Calculated properties

Ge7Si in P3m1, No. 156, As-for-Si substitution (AsSi), 1 out of 4 by DFT-PBEsol => ΔE_sub 0.28 eV
Heusler MnNi2Sn in Fm-3m, No. 225 by DFT-PBEsol => atomic volume 13.2 Å3/atom [lab value: volume = 13.85 Å³/atom (diffraction)]
CdCu2S2SnTe2 in Fmm2, No. 42 by DFT-PBEsol => GH 20.68 GPa, isotropic Young's modulus in the Voigt–Reuss–Hill (VRH) scheme 55.66 GPa, Poisson's ratio (Hill) 0.346
hexagonal lanthanum(III) oxide in P-3m1, No. 164 by DFT-r2SCAN => lattice constant a 3.931 angstrom, cell parameter along the c axis 6.119 angstrom [lab value: a = 3.935, c = 6.128 Å]